Simulation summary

Bi1 Fe1 O1 Te2 (space group P1) by r²SCAN → Bi 6s PDOS at E_F (states/eV/Bi atom) 0.006, Bi 6p PDOS at E_F (states/eV/Bi atom) 0.053, Fe 3d PDOS at E_F (states/eV/Fe atom) 0.90, O 2p PDOS at E_F (states/eV/O atom) 0.033, Te 5s PDOS at E_F (states/eV/Te atom) 0.009, Te 5p PDOS at E_F (states/eV/Te atom) 0.21
La5Sb3Br (space group P63/mcm) by r2SCAN+rVV10 → Br quadrupolar coupling magnitude 40.1 MHz, highest ν_NQR(Br) 20.1 MHz
Ru1 Y2 Zn3 (space group R-3m) by r²SCAN → C_abs/V of a small sphere in water (400–700 nm) 16 μm²/μm³, C_abs/V of a small sphere in water (700–1350 nm) 6.0 μm²/μm³
Br12 Pd1 Y7 (space group R-3) by r2SCAN+rVV10 → electron effective mass in the ab plane 1.3 m₀, effective electron mass in the c direction 1.8 m₀
Cu5 Ni2 Pd1 (space group C2/m) by r²SCAN → density of states at the Fermi level 0.58 per eV per atom
Al3 Ir1 Mg2 (space group P6_3/mmc) by r²SCAN → C11 173 GPa, C12 70.3 GPa, C13 64.4 GPa, C33 236 GPa, C44 63.8 GPa
P1 Pt1 Sr1 (space group P-6m2) by r²SCAN → Pt 5d orbital occupancy per atom 9.2, occupied Pt 5d band centre relative to E_F -3.45 eV, P 3p orbital occupancy per atom 4.1, occupied P 3p band centre relative to E_F -3.43 eV
Au1 Cs1 Se3 Ti1 (space group C2/m) by r2SCAN+rVV10 → ΔE_f -1.07 eV atom⁻¹
Au2 Cs5 Pt1 (space group Pbam) by r²SCAN → computed VBM–CBM gap 0.00 eV
MgPdAuZn (space group Pmmm) by r²SCAN → imaginary dielectric function ε_2 (interband only) at 3 eV 6.2, imaginary dielectric function ε_2 (interband only) at 5 eV 4.2
Au6 Ge2 Sr1 (space group P4/mmm) by r²SCAN → Au 5d orbital occupancy per atom 9.7, occupied Au 5d band centre relative to E_F -4.58 eV, Ge 4s orbital occupancy per atom 1.5, occupied Ge 4s band centre relative to E_F -9.20 eV, Ge 4p orbital occupancy per atom 3.2, occupied Ge 4p band centre relative to E_F -3.77 eV
Cl6 F1 Li4 V1 (space group R3m) by r2SCAN+U shifted to the HSE06 gap → n_∞ 1.64, electronic part of the relative permittivity (ε_el) 2.70, RI at 589 nm 1.67, Abbe coefficient 26, E_onset (direct absorption, α = 1/μm) 3.14 eV, computed absorption onset relative to the band gap 0.20 eV
Cu2 La1 Sb2 Sr1 (space group P-3m1) by r2SCAN+rVV10 → mean imaginary part of the interband dielectric function from 800 to 2500 nm 5.5
La3 Ni2 Ru1 (space group P4/mmm) by r²SCAN → density of states at the Fermi level 0.50 per eV per atom
SrAgAl3 (space group Cmcm) by r²SCAN → C44 38.1 GPa, C55 51.3 GPa, C66 42.8 GPa
C12H9BrCl3NO (space group P-1) by r2SCAN+rVV10 → m_e* 19.00 m₀
Ba6Si2Sb (space group Immm) by r²SCAN → ρ 4.50 g/cm³
Cr1 P4 (space group C2/m) by r²SCAN → logarithmic derivative of the magnetic moment with respect to volume 1.59, hydrostatic bulk modulus 97.7 GPa; vs expt.: Cr1 P4 (C2/c): bulk modulus = 132.3 GPa (powder, X-ray diffraction in a diamond anvil cell)
Cu1 Y2 Zn3 (space group Pmm2) by r²SCAN → d_NN(Cu–Zn) 2.51 angstrom, distance between nearest zinc atoms 2.52 angstrom, d_NN(Y–Cu) 3.04 angstrom, d_NN(Y–Zn) 3.04 angstrom
PrSc3S6 (space group P21/m) by r²SCAN → V/N 21.0 Å3/atom
C1 In2 N1 Zr4 (space group P-3m1) by r²SCAN → Zr 4d PDOS at E_F (states/eV/Zr atom) 0.55, In 5s PDOS at E_F (states/eV/In atom) 0.017, In 5p PDOS at E_F (states/eV/In atom) 0.15, C 2p PDOS at E_F (states/eV/C atom) 0.031, N 2p PDOS at E_F (states/eV/N atom) 0.030
Au1 Mo2 Ti3 (space group P4/mmm) by r²SCAN → resistivity × MFP, worst axis 15.8 ×10⁻¹⁶ Ω m²
Co2 Pd1 Zr8 (space group C2/m) by r²SCAN → d_NN(Zr–Co) 2.37 angstrom, d_NN(Zr–Pd) 2.79 angstrom
MnTeO2 (space group R-3m) by r²SCAN → average spin moment m_s per Mn site including the moments it induces 4.65 μ_B